Crystal, Space group, System, Method, Result, experimental value
Nb2W3C2N3, Pm, -, revPBE, calculated electronic band gap 0.00 eV, -
ordered GaSe0.5S0.5, -, 2D form, LDA (VWN), calculated electronic band gap 1.85 eV, -
TiMoSe2Te2, P-6m2, "+1.6% biaxial strain in the (0001) plane, other dimensions held", PBE+D3(BJ), mean density of states in a window of roughly ±0.2 eV centred on EF 0.417 states/eV per atom; energy difference ΔE with respect to the unstrained lattice 3.954 meV per atom; avg. in-plane stress (+ = tension) 2.113 GPa, -
Ga2NAs, Pmn21, -, PBEsol, atomic volume 16.2 Å³ per atom, -
Cs2Pb2Br5I, Cmmm, +1.6% biaxial strain in the (010) plane, LDA, energy difference ΔE with respect to the unstrained lattice 3.715 meV per atom; avg. in-plane stress (+ = tension) 0.899 GPa, -
Cs2HfCl6, Fm-3m, on the lattice of Cs2GeCl6, PBE, mean nearest-neighbor separation 2.747 Å; Hf-site bond length averaged over the 6 nearest neighbours 2.461 Å, -
NiAl2, I4/mmm, -, PBEsol, calculated electronic band gap 0.00 eV, -
PtCo7Ge7Si, Cm, -3% biaxial strain in the (010) plane, r²SCAN+rVV10, energy difference ΔE with respect to the unstrained lattice 14.96 meV per atom; avg. in-plane stress (+ = tension) -5.133 GPa, -
WRe2S3Se3, -, "2D form, -1% biaxial strain in its plane", HSE06@PBE, calculated Eg (direct) 0.928 eV, -
titanium dioxide, P6222, -, MS2, me* 1.25 m0, "TiO2 (anatase, I41/amd): electron mass = 1 m_e (approximate)"
AgSn2, Fm-3m, -, PBEsol, density 7.702 g/cm3; mean nearest-neighbor separation 2.892 Å; lattice parameter a 6.678 Å; Ag-site bond length averaged over the 8 nearest neighbours 2.892 Å, -
Pd2Ni2SiGe3, Pm, -, r²SCAN, lattice parameter a 5.486 Å; lattice parameter b 3.483 Å; lattice parameter c 6.036 Å; density 8.295 g/cm3; mean nearest-neighbor separation 2.379 Å; lattice angle β of the conventional cell 90.30 degrees, -
CsCl-type MgSc, -, +1.6% uniaxial strain along [110], r²SCAN, mean density of states in a window of roughly ±0.2 eV centred on EF 1.075 states/eV per atom; mean carrier speed at the Fermi energy 3.633 10⁵ m/s; energy difference ΔE with respect to the unstrained lattice 1.351 meV per atom; uniaxial stress (tension positive) 1.289 GPa, -
ordered WS1.5Te0.5, P3m1, -, HSEsol, calculated electronic band gap 0.88 eV, -
lithium cuprate, Immm, -, LDA, lattice parameter a 2.835 Å; lattice parameter b 3.624 Å; lattice parameter c 9.039 Å; density 3.913 g/cm3; mean nearest-neighbor separation 1.906 Å, "a = 3.661, b = 2.866, c = 9.397 Å (orthorhombic Immm, single crystal, 2 K, single-crystal neutron diffraction, on the paper's own axes), density = 3.68 g/cm³ (single crystal, X-ray diffraction)"
InGaS3, R3c, +4.5% shear strain between [11-20] and [1-100], RPBE, calculated electronic band gap 0.28 eV, unstrained InGaS3 (P61): band gap = 2.73 eV (imaging spectroscopic ellipsometry)